Relaxed structures from a DFT study of As on O's site in SrTiO3 (Pm-3m)

They can include metastable forms and reference structures, such as a clean host or a free molecule. Learned potentials proposed many of the starting structures, and made any amorphous part.

A periodic cell (AsO35Sr12Ti12, charge +5), relaxed in HSE06 with forces of up to 0.16 eV/Å left:
60
Lattice="3.9067 7.8133 3.9067 3.9067 3.9067 -7.8133 -3.9067 7.8133 -3.9067" pbc="T T T"
O 1.894 7.839 -9.649
As -0.06 11.755 -9.476
O 1.822 9.936 -7.877
O 1.888 13.626 -7.883
Sr -0.089 7.951 -7.777
Sr 3.826 11.74 -7.81
Sr 0.014 11.781 -6.902
O 3.81 5.732 -6.21
O 3.864 17.803 -6.178
O 1.988 7.768 -6.128
O 3.854 9.764 -5.965
O 5.781 7.805 -5.912
Ti 2.003 9.742 -5.896
O 2.01 15.694 -5.919
O -0.008 9.708 -5.792
Ti -1.96 9.773 -5.783
Ti 5.797 9.802 -5.821
O 5.798 11.802 -5.84
Ti 2.06 13.713 -5.751
O 3.936 13.741 -5.763
Ti 1.849 5.981 -5.717
O 2.034 11.741 -5.732
O 1.989 2.08 -4.021
O 1.91 5.929 -3.962
O 1.993 9.628 -3.955
O 5.724 9.72 -4.009
O -1.958 9.833 -3.989
O 1.928 13.776 -3.956
Sr 0.059 3.91 -3.88
Sr 3.938 7.78 -3.874
Sr -0.106 7.872 -3.898
Sr 3.863 11.674 -3.949
Sr -0.028 11.787 -3.776
O 6 11.828 -2.362
O -2.205 7.845 -2.256
O 3.959 13.632 -2.164
Ti 1.939 9.756 -2.099
O 1.909 11.711 -2.12
O -0.078 5.987 -1.952
Ti 5.741 9.707 -1.961
O -0.057 9.758 -2.021
O 3.886 9.831 -1.961
Ti 1.968 13.611 -1.963
O -0.034 13.658 -2
O 1.933 15.653 -2.023
O 1.835 3.991 -1.917
Ti -1.882 5.788 -1.938
O 3.859 6.009 -1.871
O 1.908 7.875 -1.917
Ti -1.89 9.881 -1.932
Ti 1.941 5.969 -1.81
O 1.885 9.887 -0.06
O 2.053 13.564 -0.115
Sr 0.082 3.936 -0.028
O 1.879 5.927 0.001
Sr 3.923 7.792 -0.036
Sr -0.029 11.82 -0.042
Ti 1.929 9.8 1.678
O 3.809 9.806 1.953
Sr 3.936 7.776 3.406

A periodic cell (AsO35Sr12Ti12, charge +7), relaxed in DD-RSH-CAM with forces of up to 0.22 eV/Å left:
60
Lattice="3.9067 7.8133 3.9067 3.9067 3.9067 -7.8133 -3.9067 7.8133 -3.9067" pbc="T T T"
O 1.459 11.765 -10.199
Ti 1.937 9.607 -9.695
O 2.037 7.766 -9.567
O 2.036 15.695 -9.606
O 0.783 13.517 -8.625
Sr -0.062 7.901 -7.781
O 1.902 9.918 -7.838
Sr 3.933 11.645 -7.777
Sr -0.08 11.584 -7.183
O 3.206 5.736 -6.943
O 1.884 7.85 -6.005
O 1.909 15.6 -6.049
Ti -2.024 9.668 -5.912
O 3.918 9.74 -5.854
Ti 5.769 9.813 -5.883
O 5.801 11.785 -5.869
O 3.912 13.738 -5.935
O 3.919 17.376 -5.89
As 3.947 4.7 -5.848
O -1.866 7.828 -5.764
O 0.037 9.762 -5.751
Ti 1.921 9.792 -5.834
O 2.005 11.779 -5.847
O 0.013 13.675 -5.825
Ti 1.699 6.122 -5.647
Ti 1.978 13.687 -5.639
O 2.505 3.975 -5.426
Sr 3.858 11.628 -3.968
Sr 0.058 3.877 -3.852
O 1.835 6.096 -3.89
O 1.996 9.723 -3.908
O 5.888 9.944 -3.869
O -1.86 9.999 -3.886
Sr 0.049 11.858 -3.92
O 2.006 13.79 -3.919
O 1.981 17.488 -3.864
Sr -0.082 7.907 -3.828
Sr 3.886 7.918 -3.816
O 3.965 13.521 -2.162
Ti -1.671 10.062 -2.145
O 1.911 11.713 -2.084
O 0.041 13.653 -2.07
O 1.834 4.03 -1.99
Ti 5.96 9.612 -2.011
Ti 2.097 9.766 -2.019
Ti 1.917 5.918 -1.881
O -0.081 6.051 -1.92
O 2.047 7.896 -1.867
O 3.975 9.902 -1.95
Ti 1.935 13.548 -1.893
O -0.009 9.677 -1.782
Sr -0.002 15.415 -0.568
Sr 0.055 4.014 -0.102
Sr 3.914 7.799 -0.079
O 2.001 13.521 -0.054
O 1.901 5.883 0.032
O 2.013 9.914 -0.024
Sr 0.082 11.79 -0.005
Ti 1.935 9.775 1.699
O 3.898 9.707 1.971

A periodic cell (AsO35Sr12Ti12, charge +6, net moment 1 μB), relaxed in DD-RSH-CAM with forces of up to 0.15 eV/Å left:
60
Lattice="3.9067 7.8133 3.9067 3.9067 3.9067 -7.8133 -3.9067 7.8133 -3.9067" pbc="T T T"
O 1.665 11.764 -9.972
O 1.881 7.834 -9.683
As -0.064 11.767 -9.633
O 1.849 9.892 -7.864
O 1.909 13.656 -7.876
Sr -0.107 7.947 -7.764
Sr 3.84 11.729 -7.805
Sr 0.014 11.78 -7.015
O 3.819 5.707 -6.095
O 1.99 7.763 -6.072
O 3.852 17.852 -6.089
O 5.784 7.815 -5.906
Ti 1.993 9.764 -5.901
O 3.861 9.77 -5.93
O 5.805 11.798 -5.851
O 2.005 15.688 -5.897
O -0.017 9.745 -5.81
Ti -1.95 9.798 -5.794
Ti 5.781 9.802 -5.83
O 2.007 11.738 -5.771
Ti 2.058 13.704 -5.773
O 3.934 13.725 -5.784
Ti 1.814 6.008 -5.66
O 1.966 2.089 -4.023
O 1.971 9.663 -3.952
O 5.778 9.741 -3.993
O -1.986 9.802 -3.969
Sr 3.84 11.67 -3.965
O 1.956 13.742 -3.952
Sr 0.029 3.894 -3.874
O 1.906 5.918 -3.924
Sr 3.933 7.804 -3.869
Sr -0.123 7.893 -3.908
Sr -0.012 11.79 -3.819
O 6.032 11.835 -2.296
Ti 1.935 9.753 -2.097
O 1.911 11.719 -2.087
O 3.962 13.622 -2.116
Ti 5.709 9.679 -1.96
O -0.05 9.753 -2.017
O 3.886 9.827 -1.986
Ti 1.953 13.6 -1.977
O -0.022 13.655 -2.028
O 1.947 15.665 -2.039
O 1.873 3.974 -1.918
Ti -1.856 5.752 -1.946
O -0.074 5.968 -1.947
O 3.868 5.971 -1.881
O 1.926 7.866 -1.931
Ti -1.857 9.916 -1.93
Ti 1.955 5.966 -1.816
Sr 3.932 7.777 -0.053
O 1.893 9.864 -0.075
Sr -0.018 11.82 -0.051
O 2.003 13.616 -0.083
Sr 0.089 3.951 -0.038
O 1.879 5.923 0
Ti 1.923 9.786 1.656
O 3.798 9.816 1.962
Sr 3.952 7.764 3.299

A periodic cell (AsO35Sr12Ti12, charge +5), relaxed in DD-RSH-CAM with forces of up to 0.11 eV/Å left:
60
Lattice="3.9067 7.8133 3.9067 3.9067 3.9067 -7.8133 -3.9067 7.8133 -3.9067" pbc="T T T"
O 1.898 7.836 -9.683
As -0.056 11.757 -9.464
O 1.844 9.901 -7.876
O 1.903 13.648 -7.886
Sr -0.094 7.959 -7.774
Sr 3.814 11.735 -7.811
Sr 0.009 11.783 -6.893
O 3.81 5.725 -6.181
O 3.863 17.815 -6.154
O 1.989 7.766 -6.095
O 3.857 9.763 -5.951
O 5.786 7.809 -5.919
Ti 2.002 9.739 -5.891
O 2.01 15.693 -5.916
O -0.014 9.707 -5.801
Ti -1.969 9.774 -5.789
Ti 5.789 9.801 -5.834
O 5.8 11.802 -5.845
Ti 2.063 13.719 -5.763
O 3.938 13.74 -5.785
Ti 1.849 5.98 -5.696
O 2.038 11.745 -5.748
O 1.965 2.064 -4.022
O 1.985 9.646 -3.958
O 5.741 9.724 -4.008
O -1.965 9.826 -3.987
Sr 3.857 11.674 -3.953
O 1.95 13.77 -3.955
Sr 0.054 3.907 -3.879
O 1.91 5.926 -3.946
Sr 3.941 7.786 -3.87
Sr -0.114 7.88 -3.903
Sr -0.025 11.791 -3.777
O 6.011 11.828 -2.333
O -2.214 7.847 -2.234
Ti 1.938 9.759 -2.098
O 1.912 11.715 -2.114
O 3.963 13.633 -2.14
Ti -1.882 5.783 -1.952
O -0.078 5.984 -1.954
Ti 5.738 9.706 -1.972
O -0.056 9.76 -2.029
O 3.887 9.824 -1.983
Ti 1.967 13.614 -1.97
O -0.031 13.661 -2.009
O 1.931 15.655 -2.017
O 1.834 3.985 -1.911
O 3.861 6.007 -1.864
O 1.909 7.873 -1.928
Ti -1.888 9.886 -1.944
Ti 1.932 5.977 -1.814
O 1.896 9.873 -0.074
Sr -0.029 11.824 -0.051
O 2.041 13.576 -0.113
Sr 0.08 3.939 -0.03
O 1.874 5.931 0
Sr 3.931 7.786 -0.039
Ti 1.926 9.794 1.662
O 3.805 9.802 1.956
Sr 3.932 7.765 3.41

A periodic cell (AsO35Sr12Ti12, charge +7), relaxed in r2SCAN with forces of up to 0.12 eV/Å left:
60
Lattice="3.9067 7.8133 3.9067 3.9067 3.9067 -7.8133 -3.9067 7.8133 -3.9067" pbc="T T T"
O 1.522 11.775 -10.179
Ti 1.948 9.64 -9.702
O 2.021 15.681 -9.552
O 2.036 7.774 -9.527
O 0.77 13.506 -8.563
Sr -0.062 7.889 -7.803
O 1.898 9.952 -7.833
Sr 3.935 11.662 -7.763
Sr -0.086 11.55 -7.197
O 3.24 5.732 -6.984
O 1.898 7.837 -6.063
O 1.904 15.609 -6.085
Ti -2.017 9.681 -5.891
O 3.905 9.723 -5.855
Ti 5.787 9.812 -5.872
O 5.791 11.785 -5.859
O 3.909 13.752 -5.932
O 3.924 17.432 -5.903
As 3.953 4.687 -5.838
O -1.854 7.799 -5.763
Ti 1.929 9.79 -5.847
O 2.007 11.775 -5.849
O 0.002 13.668 -5.846
Ti 1.709 6.093 -5.686
O 0.021 9.741 -5.736
Ti 1.961 13.696 -5.682
O 2.454 3.977 -5.444
Sr 3.857 11.64 -3.981
Sr 0.061 3.888 -3.863
O 1.824 6.092 -3.904
O 1.976 9.708 -3.91
O -1.848 10.001 -3.878
O 5.879 9.965 -3.881
Sr 0.041 11.843 -3.922
O 1.981 13.813 -3.929
O 1.976 17.481 -3.876
Sr -0.068 7.903 -3.833
Sr 3.876 7.923 -3.835
O 3.954 13.493 -2.213
Ti -1.676 10.034 -2.11
O 1.887 11.71 -2.1
O 0.024 13.648 -2.081
O 1.827 3.993 -1.989
Ti 5.938 9.647 -2.006
Ti 2.082 9.776 -2.006
Ti 1.925 5.915 -1.891
O -0.066 6.064 -1.922
O 2.061 7.887 -1.855
O 3.98 9.933 -1.948
Ti 1.941 13.568 -1.912
O 0.009 9.654 -1.739
Sr 0.008 15.401 -0.546
Sr 0.059 4.026 -0.078
Sr 3.913 7.811 -0.065
O 1.91 5.868 0.031
O 2.031 9.936 -0.013
Sr 0.081 11.783 0.002
O 2.018 13.518 -0.043
Ti 1.944 9.786 1.742
O 3.899 9.699 1.993

A periodic cell (AsO35Sr12Ti12, charge +4, atomic moments summing to 0.8 μB), relaxed in r2SCAN with forces of up to 0.15 eV/Å left:
60
Lattice="3.9067 7.8133 3.9067 3.9067 3.9067 -7.8133 -3.9067 7.8133 -3.9067" pbc="T T T"
O 1.853 11.761 -9.711
O -1.854 9.839 -7.829
O 1.853 9.757 -7.782
O 2.006 13.717 -7.818
O 2.482 5.913 -7.557
Sr 0.019 11.621 -7.595
As 3.67 5.38 -6.316
O 3.931 17.498 -5.963
O 5.737 7.764 -5.868
O 3.872 9.721 -5.914
Ti 5.777 9.735 -5.864
Ti 1.915 9.813 -5.863
O 2.006 11.742 -5.874
O 2.456 4.145 -5.809
O 1.762 7.856 -5.787
Ti -1.987 9.74 -5.822
O 5.824 11.71 -5.809
Ti 1.972 13.656 -5.824
O 1.909 15.664 -5.839
O -0.017 9.858 -5.739
O 3.941 13.722 -5.686
Ti 1.527 6.081 -5.645
Sr 3.904 11.656 -4.002
O -1.871 5.859 -3.942
O 1.681 5.911 -3.865
O -2.04 9.759 -3.872
O 2.052 9.8 -3.886
O 5.818 9.784 -3.907
Sr -0.024 11.741 -3.923
O 1.799 13.665 -3.948
Sr 3.855 15.695 -3.941
Sr -0.032 3.869 -3.81
Sr -0.105 7.92 -3.798
Sr 3.953 7.86 -3.843
O 3.805 13.482 -2.262
O 3.891 5.839 -2.067
Ti -1.95 5.903 -1.956
O 0.075 9.745 -1.989
Ti 2.097 9.778 -2.003
O -0.044 13.55 -1.993
Ti 1.88 13.567 -2.016
O 2.003 15.603 -1.993
O -1.876 3.89 -1.896
O 1.878 3.949 -1.937
Ti 1.976 5.884 -1.901
O -0.029 5.995 -1.857
O 2.078 7.867 -1.937
Ti 5.94 9.7 -1.932
Ti -1.694 9.817 -1.876
O 3.99 9.963 -1.899
O 1.893 11.701 -1.926
Sr 0.055 15.258 -0.386
Sr 0.019 4.109 -0.119
O 1.975 5.894 0.005
Sr 0.04 7.813 0.028
Sr 3.917 7.8 -0.023
O 1.911 9.776 0.037
Sr 0.065 11.706 0.05
O 3.921 9.688 1.868
Ti 1.983 9.772 1.867

A periodic cell (AsO35Sr12Ti12, charge +6, atomic moments summing to 0.8 μB), relaxed in r2SCAN with forces of up to 0.33 eV/Å left:
60
Lattice="3.9067 7.8133 3.9067 3.9067 3.9067 -7.8133 -3.9067 7.8133 -3.9067" pbc="T T T"
O 1.69 11.75 -9.986
O 1.889 7.817 -9.629
As -0.066 11.756 -9.631
O 1.823 9.928 -7.869
O 1.872 13.62 -7.854
Sr -0.1 7.925 -7.792
Sr 3.834 11.731 -7.81
Sr 0.007 11.761 -7.017
O 3.818 5.711 -6.159
O 1.997 7.756 -6.123
O 3.857 17.816 -6.105
O 5.769 7.812 -5.89
Ti 1.973 9.755 -5.906
O 3.862 9.765 -5.94
O 2.005 15.674 -5.888
O -0.006 9.718 -5.791
Ti -1.966 9.78 -5.824
Ti 5.78 9.797 -5.836
O 5.794 11.794 -5.821
Ti 2.021 13.692 -5.79
O 3.93 13.719 -5.761
Ti 1.819 5.988 -5.702
O 2.002 11.728 -5.745
O 2.003 2.113 -3.987
O 1.976 9.633 -3.955
O 5.761 9.721 -3.96
Sr 3.836 11.66 -3.964
Sr 0.02 3.892 -3.89
O 1.925 5.898 -3.934
Sr 3.912 7.797 -3.883
Sr -0.108 7.872 -3.915
O -1.967 9.801 -3.947
O 1.927 13.735 -3.934
Sr -0.023 11.77 -3.829
O 6.003 11.815 -2.325
Ti 1.928 9.749 -2.089
O 1.903 11.704 -2.083
O 3.946 13.609 -2.135
Ti -1.864 5.754 -1.957
O -0.046 9.738 -1.998
Ti 5.711 9.679 -1.969
O -0.036 13.637 -2.016
Ti 1.936 13.602 -1.995
O 1.949 15.652 -2.047
O 1.867 3.978 -1.903
O -0.053 5.973 -1.95
O 3.885 5.973 -1.88
O 1.932 7.858 -1.924
O 3.881 9.833 -1.943
Ti -1.872 9.897 -1.947
Ti 1.944 5.944 -1.83
Sr 3.905 7.783 -0.053
O 1.883 9.864 -0.067
Sr -0.03 11.798 -0.05
O 2.009 13.599 -0.06
Sr 0.077 3.943 -0.043
O 1.891 5.924 0.017
Ti 1.914 9.786 1.693
O 3.821 9.812 1.959
Sr 3.954 7.759 3.313
